Q: What does SevenNet-l3i5 (machine-learned potential) give for NaCuAs (P63/mmc, no. 194)?
A: The elastic modulus C44 is 14.41 GPa, the Hill-averaged Poisson ratio is 0.318, the aggregate compressional wave velocity V_P is 3.901 km/s, the polycrystalline shear wave velocity is 2.014 km/s and the Debye temperature (elastic) is 244.4 K.

Q: What does MACE-MPA-0 (machine-learned potential) give for Nb3Mo3CoAg (R3, no. 146)?
A: The elastic modulus C44 is 88.97 GPa, the Hill-averaged Poisson ratio is 0.343, the aggregate compressional wave velocity V_P is 5.368 km/s, the polycrystalline shear wave velocity is 2.623 km/s and the Debye temperature (elastic) is 347.1 K.

Task: estimate the DFT (PBE) result for In2PAs (R3m).
Answer: elastic modulus C44 24.42 GPa, Hill-averaged Poisson ratio 0.284, estimated Vickers hardness (empirical correlation) 4.069 GPa, aggregate compressional wave velocity V_P 4.239 km/s, polycrystalline shear wave velocity 2.327 km/s and Debye temperature (elastic) 254.4 K

Q: What does MACE-MPA-0 (machine-learned potential) give for PbAu2Se4 (I41/a)?
A: The elastic modulus C44 is 9.91 GPa, the Hill-averaged Poisson ratio is 0.399, the aggregate compressional wave velocity V_P is 2.450 km/s, the polycrystalline shear wave velocity is 1.003 km/s and the Debye temperature (elastic) is 113.2 K.

Q: What does PET-OMat-S (machine-learned potential) give for Al3As2Sb (P3m1, no. 156)?
A: The elastic modulus C44 is 30.28 GPa, the Hill-averaged Poisson ratio is 0.258, the estimated Vickers hardness (empirical correlation) is 5.128 GPa, the aggregate compressional wave velocity V_P is 5.239 km/s, the polycrystalline shear wave velocity is 2.990 km/s and the Debye temperature (elastic) is 335.3 K.

Task: estimate the SevenNet-0 (machine-learned potential) result for ordered Ga0.5Al0.5N (P3m1, no. 156) (cell parameters taken from InAlN2).
Answer: elastic modulus C44 78.09 GPa, Hill-averaged Poisson ratio 0.138, aggregate compressional wave velocity V_P 7.189 km/s, polycrystalline shear wave velocity 4.658 km/s and Debye temperature (elastic) 642.1 K

Q: What does DFT (PBE) give for rock-salt HfN (Fm-3m, no. 225)?
A: The elastic modulus C44 is 118.8 GPa, the Hill-averaged Poisson ratio is 0.256, the aggregate compressional wave velocity V_P is 5.932 km/s, the polycrystalline shear wave velocity is 3.397 km/s and the Debye temperature (elastic) is 494.7 K.
As measured, it has a C44 of 150 GPa (rock salt), a Poisson's ratio of 0.25 (cubic) and a Debye temperature of 421 K (B1, calorimetric, computed per mole of metal atoms, not per mole of all atoms, low-temperature specific heat).

Q: What does PET-OMat-S+D3(BJ) (machine-learned potential) give for ordered HgSe0.2Te0.8 (I-4, no. 82)?
A: The elastic modulus C44 is 19.97 GPa.

Q: What does MACE-MPA-0 (machine-learned potential) give for Ru5Pt (P-6m2, no. 187)?
A: The elastic modulus C44 is 139.5 GPa, the Hill-averaged Poisson ratio is 0.271, the aggregate compressional wave velocity V_P is 6.364 km/s, the polycrystalline shear wave velocity is 3.567 km/s and the Debye temperature (elastic) is 488.9 K.

Task: estimate the MACE-MPA-0 (machine-learned potential) result for Bi2FeGaO6 (R3).
Answer: elastic modulus C44 38.53 GPa, Hill-averaged Poisson ratio 0.305, aggregate compressional wave velocity V_P 4.340 km/s, polycrystalline shear wave velocity 2.299 km/s and Debye temperature (elastic) 326.6 K

Task: estimate the Stillinger-Weber (force field) result for Hg2ZnTe3 (P3m1, no. 156).
Answer: elastic modulus C44 13.20 GPa, Hill-averaged Poisson ratio 0.344, aggregate compressional wave velocity V_P 3.029 km/s, polycrystalline shear wave velocity 1.477 km/s and Debye temperature (elastic) 155.9 K

Q: What does GFN1-xTB (tight binding) give for ordered AlP0.375As0.625 (R3m, no. 160)?
A: The elastic modulus C44 is 26.95 GPa.

Q: What does PET-OMat-S (machine-learned potential) give for GaAlPSb (P3m1)?
A: The elastic modulus C44 is 24.88 GPa, the Hill-averaged Poisson ratio is 0.270, the estimated Vickers hardness (empirical correlation) is 4.766 GPa, the aggregate compressional wave velocity V_P is 4.928 km/s, the polycrystalline shear wave velocity is 2.767 km/s and the Debye temperature (elastic) is 313.0 K.

Task: estimate the MACE-MPA-0 (machine-learned potential) result for SrO2 (I4/mmm, no. 139).
Answer: elastic modulus C44 33.18 GPa, Hill-averaged Poisson ratio 0.290, aggregate compressional wave velocity V_P 5.519 km/s, polycrystalline shear wave velocity 3.000 km/s and Debye temperature (elastic) 406.2 K

Task: estimate the PET-MAD-S 1.6 (machine-learned potential) result for Pt6InP (P4/mmm, no. 123).
Answer: elastic modulus C44 50.55 GPa and Hill-averaged Poisson ratio 0.411

Task: estimate the PET-OMAD-S (machine-learned potential) result for wurtzite LiF (P63mc).
Answer: elastic modulus C44 23.53 GPa, Hill-averaged Poisson ratio 0.330, aggregate compressional wave velocity V_P 6.154 km/s, polycrystalline shear wave velocity 3.103 km/s and Debye temperature (elastic) 481.3 K
When LiF (Fm-3m) is measured, the transverse speed of sound is 4.31 km/s and the Debye temperature is 732 K (calorimetric, low-temperature specific heat). When LiF (NaCl structure, Fm-3m) is measured, the longitudinal speed of sound is 7.149 km/s (polycrystal, derived from elastic constants and density, VRH average). When LiF (rock salt, Fm-3m) is measured, the Poisson's ratio is 0.216 (295 K, adiabatic, Hill average from single-crystal constants, ultrasonic pulse).

Q: What does r2SCAN meta-GGA give for wurtzite InSb (P63mc, no. 186)?
A: The elastic modulus C44 is 16.66 GPa, the Hill-averaged Poisson ratio is 0.282, the estimated Vickers hardness (empirical correlation) is 3.217 GPa, the aggregate compressional wave velocity V_P is 3.545 km/s, the polycrystalline shear wave velocity is 1.955 km/s and the Debye temperature (elastic) is 197.8 K.
In the lab, InSb (F-43m) shows a Poisson's ratio of 0.298 (isotropic average of measured elastic constants), a microindentation hardness of 225 kgf/mm², a longitudinal speed of sound of 3.66 km/s (298 K), a transverse speed of sound of 1.91 km/s (293 K) and a Debye temperature of 202 K.

Task: estimate the MACE-MPA-0 (machine-learned potential) result for Ti3Ta3Al2C4 (P3m1, no. 156).
Answer: elastic modulus C44 139.9 GPa

Task: estimate the MACE-MPA-0 (machine-learned potential) result for Ta2VN3 (P-6, no. 174).
Answer: elastic modulus C44 76.50 GPa

Task: estimate the MACE-MPA-0 (machine-learned potential) result for ScPtNiSi2 (I4mm, no. 107).
Answer: elastic modulus C44 45.55 GPa

Task: estimate the PET-MAD-S 1.6 (machine-learned potential) result for Mo2Ga (P63/mmc, no. 194).
Answer: elastic modulus C44 7.74 GPa and Hill-averaged Poisson ratio 0.426

Q: What does PET-MAD-S 1.6 (machine-learned potential) give for TiTa5Al2C4 (P3m1, no. 156)?
A: The elastic modulus C44 is 156.2 GPa.

Task: estimate the PET-OMat-S (machine-learned potential) result for Al4Ga3Sb5As2 (R3m).
Answer: elastic modulus C44 26.06 GPa, Hill-averaged Poisson ratio 0.254, estimated Vickers hardness (empirical correlation) 4.414 GPa, aggregate compressional wave velocity V_P 4.445 km/s, polycrystalline shear wave velocity 2.552 km/s and Debye temperature (elastic) 276.5 K

Task: estimate the PET-OMat-S (machine-learned potential) result for SnNbH4 (R-3m).
Answer: elastic modulus C44 2.94 GPa

Task: estimate the PET-OMat-S (machine-learned potential) result for ordered Zr0.2Ti0.8N (R-3m, no. 166).
Answer: elastic modulus C44 167.9 GPa, Hill-averaged Poisson ratio 0.263, aggregate compressional wave velocity V_P 8.920 km/s, polycrystalline shear wave velocity 5.061 km/s and Debye temperature (elastic) 774.5 K

Q: What does Stillinger-Weber (force field) give for Zn3S2Te (P3m1, no. 156)?
A: The elastic modulus C44 is 27.21 GPa.

Q: What does PET-OMat-S+D3(BJ) (machine-learned potential) give for BaNb2P2O11 (R-3m, no. 166)?
A: The elastic modulus C44 is 48.88 GPa, the Hill-averaged Poisson ratio is 0.244, the aggregate compressional wave velocity V_P is 6.133 km/s, the polycrystalline shear wave velocity is 3.570 km/s and the Debye temperature (elastic) is 478.0 K.

Q: What does PET-MAD-S 1.6 (machine-learned potential) give for ZrVSi2 (R-3m, no. 166) (remark: doubtful: it relaxed to a cell whose proportions differ from the given one's by over 8%)?
A: The elastic modulus C44 is 118.4 GPa, the Hill-averaged Poisson ratio is 0.246, the aggregate compressional wave velocity V_P is 7.009 km/s, the polycrystalline shear wave velocity is 4.067 km/s and the Debye temperature (elastic) is 525.0 K.

Q: What does WC give for simple cubic Bi (Pm-3m, no. 221) (at a pressure of 0.5 GPa)?
A: The elastic modulus C44 is 5.91 GPa.

Q: What does PET-OMAD-S+D3(BJ) (machine-learned potential) give for W2Mo2S7Te (P3m1)?
A: The elastic modulus C44 is 26.72 GPa and the Hill-averaged Poisson ratio is 0.240.

Q: What does GFN1-xTB (tight binding) give for Ge3C (P3m1, no. 156)?
A: The elastic modulus C44 is 35.92 GPa.

Task: estimate the PET-OMat-S (machine-learned potential) result for CuCdZn2O4 (P3m1, no. 156).
Answer: elastic modulus C44 23.59 GPa, Hill-averaged Poisson ratio 0.388, aggregate compressional wave velocity V_P 5.113 km/s, polycrystalline shear wave velocity 2.186 km/s and Debye temperature (elastic) 310.5 K